{"compound": "thoria (ThO₂)", "space_group": "Fm-3m, No. 225", "system": "holes", "method": "r²SCAN + SOC", "(S²σ/τ)_max at T = 300 K [×10¹⁰ W/(m K² s)]": 61, "(S²σ/τ)_max at T = 600 K [×10¹⁰ W/(m K² s)]": 110, "(S²σ/τ)_max at T = 900 K [×10¹⁰ W/(m K² s)]": 130}
{"compound": "MnHfTiO₆", "space_group": "P4₂nm, No. 102", "method": "r²SCAN+U and HSE06", "remark": "signs depend on the cell's orientation", "piezoelectric stress coefficient e15 [C/m2]": -0.10, "piezoelectric stress coefficient e31 [C/m2]": -0.06, "piezoelectric stress coefficient e33 [C/m2]": -0.22}
{"compound": "CaLaGa₃OS₆", "space_group": "P2₁, No. 4", "method": "r2SCAN", "powder SHG coefficient [pm/V]": 3.88, "maximum SHG coefficient d for parallel pump and harmonic polarizations [pm/V]": 5.94, "Miller's rule coefficient Δ [pm/V]": 0.058}
{"compound": "Li₂TiGeO₅", "space_group": "P4/nmm, No. 129", "method": "r2SCAN", "calculated E_gap [eV]": 4.1}
{"compound": "Bi2OSe2", "space_group": "P4/nmm", "method": "r²SCAN+rVV10", "high-frequency edge of the phonon DOS [1/cm]": 480, "highest zone-center longitudinal optical phonon frequency [1/cm]": 480, "average phonon frequency [1/cm]": 146, "Debye temperature from the first moment of the phonon density of states [K]": 280, "max. phononic bandgap width [1/cm]": 12, "zero-point energy [meV/atom]": 27.1}
{"compound": "2H delafossite cuprous ferrite", "system": "T = 300 K", "experimental value": "CuFeO2 (R-3m): thermal conductivity 6 W/(m K) (304 K)", "method": "r²SCAN+U", "lattice thermal conductivity along the a axis [W m⁻¹ K⁻¹]": 16, "lattice thermal conductivity κl in the b direction [W m⁻¹ K⁻¹]": 16, "κL along c [W m⁻¹ K⁻¹]": 35}
{"compound": "Be₂GeSiN₄", "space_group": "I-4, No. 82", "system": "T = 600 K", "method": "r2SCAN", "frequency ω at which the normalized cumulative κL of 100 nm grains reaches 50% [1/cm]": 186, "frequency ω at which the normalized cumulative κL of 100 nm grains reaches 90% [1/cm]": 525}
{"compound": "orthorhombic Ag₃Sn", "method": "r2SCAN", "average vibrational frequency of the silver atoms [1/cm]": 88, "average vibrational frequency of the tin atoms [1/cm]": 99}